{"formula": "Ta2W2CN3", "sg": "Imm2", "case": "-1.2% uniaxial strain along [100]", "xc": "DFT-PBEsol", "density of states within about 0.2 eV of the Fermi energy [states/eV per atom]": 0.267, "strain energy [meV atom⁻¹]": 3.002, "tension-positive uniaxial stress [GPa]": -7.498}
{"formula": "PtNiSi4 (platinum nickel silicide)", "sg": "R-3m", "case": "at 2.5 GPa", "xc": "DFT-PBE", "density of states within about 0.2 eV of the Fermi energy [states/eV per atom]": 0.328}
{"formula": "rocksalt yttrium monoselenide", "case": "+2.4% (001) biaxial strain", "xc": "WC", "density of states within about 0.2 eV of the Fermi energy [states/eV per atom]": 0.539, "average Fermi velocity [10⁵ m/s]": 7.734}
{"formula": "ZrTi4N5", "sg": "I4/m", "case": "-4.5% uniaxial strain along [100], other dimensions held", "xc": "DFT-PBEsol", "density of states within about 0.2 eV of the Fermi energy [states/eV per atom]": 0.394, "strain energy [meV atom⁻¹]": 41.44, "tension-positive uniaxial stress [GPa]": -32.32}
{"formula": "Ga2 N1 P1", "sg": "P3m1", "case": "-2% (0001) biaxial strain", "xc": "DFT-PBE", "density of states within about 0.2 eV of the Fermi energy [states/eV per atom]": 0.092, "strain energy [meV atom⁻¹]": 9.077, "average in-plane normal stress (+ tensile, − compressive) [GPa]": -4.571}
{"formula": "intermetallic Ti2VCu3", "sg": "P3m1", "xc": "AM05", "density of states within about 0.2 eV of the Fermi energy [states/eV per atom]": 0.941}
{"formula": "C1 Hf2 Si1", "sg": "R-3m", "case": "at 2 GPa", "xc": "DFT-PBE", "density of states within about 0.2 eV of the Fermi energy [states/eV per atom]": 0.350}
{"formula": "ordered Si2.5Ge0.5C2", "sg": "P3m1", "case": "at 8 GPa", "xc": "GFN1-xTB (tight binding)", "density of states within about 0.2 eV of the Fermi energy [states/eV per atom]": 0.175}
{"formula": "ordered NiGe0.5Si0.5", "sg": "Pmc21", "xc": "DFT-PBEsol", "density of states within about 0.2 eV of the Fermi energy [states/eV per atom]": 0.303}
{"formula": "AlB2", "sg": "P6/mmm", "case": "-4.5% biaxial strain in the (0001) plane, other dimensions held", "xc": "DFT-PBE", "density of states within about 0.2 eV of the Fermi energy [states/eV per atom]": 0.123, "strain energy [meV atom⁻¹]": 75.10, "average in-plane normal stress (+ tensile, − compressive) [GPa]": -34.20}
{"formula": "B2 TiRu", "case": "at 4.5 GPa", "xc": "DFT-PBE", "density of states within about 0.2 eV of the Fermi energy [states/eV per atom]": 0.271, "average Fermi velocity [10⁵ m/s]": 6.506, "ħω_p (directional average) [eV]": 4.861, "(ρλ)_avg over directions [10⁻¹⁶ Ω m²]": 14.93}
{"formula": "YCl", "case": "sheet", "xc": "WC", "density of states within about 0.2 eV of the Fermi energy [states/eV per atom]": 1.604}
{"formula": "Au2 C1 S1 V1", "sg": "P-6m2", "xc": "BLYP", "density of states within about 0.2 eV of the Fermi energy [states/eV per atom]": 0.823}
{"formula": "gamma′-NbCo3", "xc": "DFT-r2SCAN", "density of states within about 0.2 eV of the Fermi energy [states/eV per atom]": 0.837, "average Fermi velocity [10⁵ m/s]": 2.905}
{"formula": "Co2OTe", "sg": "P3m1", "xc": "DFT-PBEsol", "density of states within about 0.2 eV of the Fermi energy [states/eV per atom]": 0.709, "average Fermi velocity [10⁵ m/s]": 1.879, "spin polarization around the Fermi energy [%]": -28.97, "maximum local spin moment [μB]": 2.076}
{"formula": "Nb1 P1 Si1", "sg": "P4/nmm", "xc": "DFT-PBEsol", "density of states within about 0.2 eV of the Fermi energy [states/eV per atom]": 0.222}
{"formula": "Cs2HgBiCl6 (cesium mercury bismuth chloride)", "sg": "P4/mmm", "xc": "PW91", "density of states within about 0.2 eV of the Fermi energy [states/eV per atom]": 0.194}
{"formula": "PbZnBiCl", "sg": "P-6m2", "case": "-1% biaxial strain in the (0001) plane", "xc": "DFT (LDA)", "density of states within about 0.2 eV of the Fermi energy [states/eV per atom]": 0.258}
{"formula": "hcp tantalum", "sg": "P63/mmc", "xc": "PW91", "density of states within about 0.2 eV of the Fermi energy [states/eV per atom]": 1.290, "average Fermi velocity [10⁵ m/s]": 4.944}
{"formula": "rock-salt HfN", "sg": "Fm-3m", "xc": "DFT-PBE", "density of states within about 0.2 eV of the Fermi energy [states/eV per atom]": 0.316, "average Fermi velocity [10⁵ m/s]": 10.53, "G_Hill [GPa]": 157.7, "Young's modulus E in the Hill approximation [GPa]": 396.4, "elastic stiffness coefficient c11 [GPa]": 592.2, "elastic stiffness coefficient c12 [GPa]": 111.3, "expt.": "shear modulus 202 GPa (cubic), Young's modulus 411 GPa (rock salt), C11 679 GPa (295 K, neutron scattering), C12 119 GPa (rock salt)"}
{"formula": "ordered Ta0.5Nb0.5MoC", "sg": "P3m1", "xc": "DFT-PBE", "density of states within about 0.2 eV of the Fermi energy [states/eV per atom]": 0.371}
{"formula": "NiAs-type MoN", "sg": "P63/mmc", "xc": "WC", "density of states within about 0.2 eV of the Fermi energy [states/eV per atom]": 0.479, "average Fermi velocity [10⁵ m/s]": 6.800}
{"formula": "intermetallic WRuIrCo", "sg": "Pmmm", "case": "[100] axis strained by +1.5%, remaining dimensions unchanged", "xc": "revPBE", "density of states within about 0.2 eV of the Fermi energy [states/eV per atom]": 0.531, "average Fermi velocity [10⁵ m/s]": 4.651}
{"formula": "L10 TaIr", "xc": "DFT-PBE", "density of states within about 0.2 eV of the Fermi energy [states/eV per atom]": 0.741, "average Fermi velocity [10⁵ m/s]": 6.295}